Simulation summary

When ordered Cs0.5Rb0.5LiS0.5Se0.5 (Amm2) is calculated with BLYP+D3, the electron effective mass m* is 0.35 m0.

We ran GW (G0W0@r2SCAN) on InAlO3 (R3c) (-1% biaxial strain in the (0001) plane) and found that its calculated smallest valence-to-conduction band gap at the same k-point is 4.656 eV.

We ran HSE on Co2Ir4GaAl (P4/mmm) and found that its calculated band-gap energy is 0.0 eV.

We ran HSE06+D3 on C9H8BrNS (P-1) (at a pressure of 0.5 GPa) (remark: doubtful: the cells may differ in a second way, such as a distortion that only some of them made, so their differences needn't come from the stated change) and found that its volume per atom is 11 Å³/atom.

When C4H20B4Cl2N2O6 (P-1) (at 1 GPa) is calculated with revM06, the calculated smallest valence-to-conduction band gap at the same k-point is 7.362 eV.

We ran GGA-PBEsol on Co4ZnGa3 (R-3m) and found that its DOS near E_F (about ±0.2 eV) is 0.337 states/eV per atom.

We ran r²SCAN on Tl3SeO4F (I4/mcm) (+1.2% uniaxial strain parallel to [001]) and found that its electron effective mass m* is 0.51 m0.

We ran PET-OMat-S (machine-learned potential) on Cu3PSe4 (Pmn21) ((001) plane strained biaxially by -2%) and found that its E_strain is 6.767 meV per atom and its average in-plane stress (tensile positive) is -2.565 GPa.

We ran SCAN on In2Al4P5Sb (P3m1) and found that its reciprocal of the direction-averaged inverse hole effective mass is 0.281 m0.

When LaAuO3 (Pm-3m) is calculated with r2SCAN+rVV10, the volume per atom is 14 Å³/atom. When LaAuO3 (Pbcm) is measured, the volume is 15.02 Å³/atom (diffraction).

We ran r²SCAN on Na3GaI4 (I4/mmm) (+3% uniaxial strain parallel to [110]) and found that its E_strain is 1.770 meV per atom and its uniaxial normal stress (compression negative) is 0.591 GPa.

We ran GGA-PBEsol on In4Al3Sb2As5 (R3m) ((10-10) plane strained biaxially by -1.6%) and found that its volume per atom is 27 Å³/atom.